CuPd2Sc (space group I4/mmm, tetragonal) was studied in BEEF-vdW (remark: doubtful: it includes the strain energy of another functional's geometry), where its ΔHf equals -0.66 eV atom⁻¹. Within LDA, Na3As-type trisodium phosphide is found to have a volume per atom of 21.9 Å^3/atom. In experiments on Na3P (P63/mmc), the volume is 23.32 Å³/atom (165 K, diffraction). P_Te (next to 5 Ba and 1 Sr) in ordered Ba0.8Sr0.2Te (space group Fmmm, orthorhombic) (substitution level 1/15) was studied in r²SCAN, where its calculated widest band gap in the vicinity of the Fermi level equals 1.760 eV and its calculated energy separation between the highest filled and lowest empty states equals 0.000 eV. Within MACE-MPA-0+D3(BJ) (machine-learned potential), Ag substituting for Hg in HgSe (space group P42/mnm) (1 in 16) is found to have a substitutional energy of 0.24 eV. A (11-20)-oriented film of Zn2YBaGe2 (ca. 8 Å thick, in the ordered crystal's own setting, outermost Zn sites occupied by Hg) was studied in BEEF-vdW, where its density of electronic states g(E) within roughly 0.2 eV on either side of the Fermi level equals 0.650 states/eV per atom. V_Se^{×} (site 5 of 5) in Cd8S2Se5Te (space group Cm, monoclinic) (vs. pure elements, 32 atoms/cell) was studied in LDA (remark: doubtful: it includes the strain energy of another functional's geometry), where its formation energy equals 3.14 eV. Within HSE, Ti_Ac in AcNa2RbI6 (space group R3, rhombohedral) (substitution level 1/4) (remark: doubtful) is found to have a calculated widest band gap in the vicinity of the Fermi level of 2.592 eV. P_Te (next to 2 Bi, 3 In and 1 Sb) in BiIn2SbTe4 (space group P2/m, monoclinic) (substitution level 1/16) was studied in MS1 (remark: doubtful: it includes the strain energy of another functional's geometry), where its substitutional energy equals 0.67 eV. Se_O in K2H6PbO6 (space group R-3, rhombohedral) (substitution level 1/24) was studied in r2SCAN+rVV10 (remark: doubtful: it relaxed to a cell whose proportions differ from the given one's by over 8%), where its substitutional energy equals 2.89 eV. VSnS4 (space group P2/c) was studied in rVV10, where its density of electronic states g(E) within roughly 0.4 eV on either side of the Fermi level equals 0.420 states/eV per atom, its spin polarisation in the vicinity of the Fermi level equals 64.78 % and its maximum site-projected spin moment equals 0.922 μ_B. Pb substituting for Au in K3Au3As2 (space group R-3m) (1 in 12) was studied in HSE (remark: doubtful: the moment doesn't fit the electron count, so bands are partly filled on this k-mesh), where its calculated energy separation between the highest filled and lowest empty states equals 0.000 eV, its total magnetic moment per cell equals 0.750 μ_B and its maximum site-projected spin moment equals 0.133 μ_B. Within r²SCAN, Bi2Mg2KRb (space group P4mm, tetragonal) is found to have an elastic tensor component C44 of 9.10 GPa, a polycrystalline Poisson's ratio ν (Hill average) of 0.239, a longitudinal wave speed cL in a polycrystal of 2.859 km s⁻¹, a polycrystalline transverse sound velocity of 1.674 km s⁻¹ and a Debye characteristic temperature from elastic data of 169.2 K.